TaS2 in R-3m, rhombohedral, -3% uniaxial strain along [11-20] by HSE06+D3(BJ) => near-Fermi-level density of states (DOS, window half-width ≈ 0.2 eV) 0.376 states/eV per atom, average Fermi velocity 7.053 10⁵ m/s
YTi2B2 in I4/mmm, tetragonal, on the lattice of LaTi2B2 by revTPSS => near-Fermi-level density of states (DOS, window half-width ≈ 0.2 eV) 0.874 states/eV per atom
Fe6CoAl in P4/mmm by mBEEF => near-Fermi-level density of states (DOS, window half-width ≈ 0.2 eV) 0.580 states/eV per atom, spin polarization near the Fermi level -41.81 %, maximum site-projected spin moment 2.608 μ_B
In4NSb3 in Pmm2, orthorhombic by r2SCAN => near-Fermi-level density of states (DOS, window half-width ≈ 0.2 eV) 0.102 states/eV per atom
La2SnO2 in I4/mmm by r2SCAN+SOC => near-Fermi-level density of states (DOS, window half-width ≈ 0.2 eV) 0.335 states/eV per atom
Y5ScGa2O2 in Amm2 by BLYP => near-Fermi-level density of states (DOS, window half-width ≈ 0.2 eV) 0.758 states/eV per atom
Pd8Al in I4/mmm, tetragonal by r2SCAN (remark: doubtful) => near-Fermi-level density of states (DOS, window half-width ≈ 0.2 eV) 0.998 states/eV per atom
Co4PtNi3 in C2/m by mBEEF => near-Fermi-level density of states (DOS, window half-width ≈ 0.2 eV) 1.014 states/eV per atom, spin polarization near the Fermi level -70.29 %, maximum site-projected spin moment 1.963 μ_B
Ti2SnSe6 in P-31m, at 0.5 GPa by HLE17 => near-Fermi-level density of states (DOS, window half-width ≈ 0.2 eV) 0.242 states/eV per atom
Ta2Ru4CoNi in P4/mmm, tetragonal, -3% uniaxial strain along [001], other dimensions held by mBEEF => near-Fermi-level density of states (DOS, window half-width ≈ 0.2 eV) 0.875 states/eV per atom, axial stress under uniaxial loading (tensile positive) -12.73 GPa
CoPdAu2Sn4 in C2/m, -1.6% biaxial strain in the (100) plane by r2SCAN => near-Fermi-level density of states (DOS, window half-width ≈ 0.2 eV) 0.494 states/eV per atom, strain energy Es 6.075 meV per atom, average in-plane stress (tensile positive) -2.916 GPa
WZn6 in Fm-3m, cubic by OFR2 => near-Fermi-level density of states (DOS, window half-width ≈ 0.2 eV) 0.526 states/eV per atom
Sc5Co4Sb in P4/mmm by PBEsol => near-Fermi-level density of states (DOS, window half-width ≈ 0.2 eV) 0.497 states/eV per atom, spin polarization near the Fermi level 4.14 %, maximum site-projected spin moment 0.363 μ_B
V2NbGa2 in P4/mbm, tetragonal, -0.8% uniaxial strain along [110] by PBEsol => near-Fermi-level density of states (DOS, window half-width ≈ 0.2 eV) 0.511 states/eV per atom, strain energy Es 0.687 meV per atom, axial stress under uniaxial loading (tensile positive) -1.920 GPa
Co5Pd3 in R3m, at 5 GPa by r2SCAN => near-Fermi-level density of states (DOS, window half-width ≈ 0.2 eV) 0.818 states/eV per atom, spin polarization near the Fermi level -65.37 %, maximum site-projected spin moment 2.139 μ_B
RuCoPbO6 in P312, trigonal by LDA => near-Fermi-level density of states (DOS, window half-width ≈ 0.2 eV) 0.699 states/eV per atom, maximum site-projected spin moment 0.007 μ_B
TiTa3B4 in Pmm2, orthorhombic, +2.4% uniaxial strain along [001] by PBEsol => near-Fermi-level density of states (DOS, window half-width ≈ 0.2 eV) 0.240 states/eV per atom, strain energy Es 8.826 meV per atom, axial stress under uniaxial loading (tensile positive) 10.45 GPa
Fe5GaSi2 in I4/mmm, tetragonal by LDA => near-Fermi-level density of states (DOS, window half-width ≈ 0.2 eV) 0.460 states/eV per atom, spin polarization near the Fermi level 15.12 %, VRH shear modulus G 149.5 GPa, polycrystalline Young's modulus (Hill) 378.7 GPa, second-order elastic constant C11 424.4 GPa, second-order elastic constant C12 198.8 GPa
α-Pt2Si, +3.6% biaxial strain in the (100) plane by r2SCAN+D3(BJ)-ATM+SOC => near-Fermi-level density of states (DOS, window half-width ≈ 0.2 eV) 0.246 states/eV per atom, average Fermi velocity 10.59 10⁵ m/s, strain energy Es 25.76 meV per atom, average in-plane stress (tensile positive) 6.732 GPa
Ta3Ir2PdGaAlIn in Pm, monoclinic, +1.5% uniaxial strain along [001] by r2SCAN => near-Fermi-level density of states (DOS, window half-width ≈ 0.2 eV) 0.426 states/eV per atom, strain energy Es 2.279 meV per atom, axial stress under uniaxial loading (tensile positive) 3.087 GPa
Ru2CoNiAl4 in P4mm, tetragonal by PBEsol => near-Fermi-level density of states (DOS, window half-width ≈ 0.2 eV) 0.593 states/eV per atom
SbSO in I4/mmm, tetragonal, on the lattice of BiSO by PBEsol => near-Fermi-level density of states (DOS, window half-width ≈ 0.2 eV) 0.133 states/eV per atom
ZrTi2Pt in Ama2, orthorhombic, on the lattice of Ti2VPt by PBEsol => near-Fermi-level density of states (DOS, window half-width ≈ 0.2 eV) 1.065 states/eV per atom
PtIrNi in P3m1, trigonal, on the lattice of PtCoNi by AM05 => near-Fermi-level density of states (DOS, window half-width ≈ 0.2 eV) 1.605 states/eV per atom
PtAu5 in P-62m, hexagonal, -1% uniaxial strain along [1-100] by PBEsol => near-Fermi-level density of states (DOS, window half-width ≈ 0.2 eV) 0.331 states/eV per atom, axial stress under uniaxial loading (tensile positive) -1.702 GPa
Hf3W2C2N3 in R3m, rhombohedral by r2SCAN => near-Fermi-level density of states (DOS, window half-width ≈ 0.2 eV) 0.386 states/eV per atom
W3Au in Pm-3n, cubic, -0.8% uniaxial strain along [111] by HSE06 (remark: doubtful) => near-Fermi-level density of states (DOS, window half-width ≈ 0.2 eV) 0.622 states/eV per atom
AlNbCN in C2/m, monoclinic, on the lattice of VNbCN by PBEsol => near-Fermi-level density of states (DOS, window half-width ≈ 0.2 eV) 0.237 states/eV per atom
Au2CuAs in P4/mmm, tetragonal by AM05 => near-Fermi-level density of states (DOS, window half-width ≈ 0.2 eV) 0.316 states/eV per atom
ZrTiTe4 in P2/m, monoclinic, +1.2% biaxial strain in the (100) plane by HSE06+D3(BJ) (remark: doubtful: the average over energy may be far from the value at the Fermi level itself, and can even change the other way) => near-Fermi-level density of states (DOS, window half-width ≈ 0.2 eV) 0.191 states/eV per atom
LaMnSi in P4/nmm, tetragonal by r2SCAN => near-Fermi-level density of states (DOS, window half-width ≈ 0.2 eV) 0.828 states/eV per atom, spin polarization near the Fermi level -20.39 %, maximum site-projected spin moment 3.259 μ_B; vs measured: ordered moment = 3.27 μB (powder, for Mn, 1.4 K, neutron diffraction)
B20 CrSi, -3% uniaxial strain along [110] by r2SCAN => near-Fermi-level density of states (DOS, window half-width ≈ 0.2 eV) 0.969 states/eV per atom, strain energy Es 12.04 meV per atom, axial stress under uniaxial loading (tensile positive) -10.84 GPa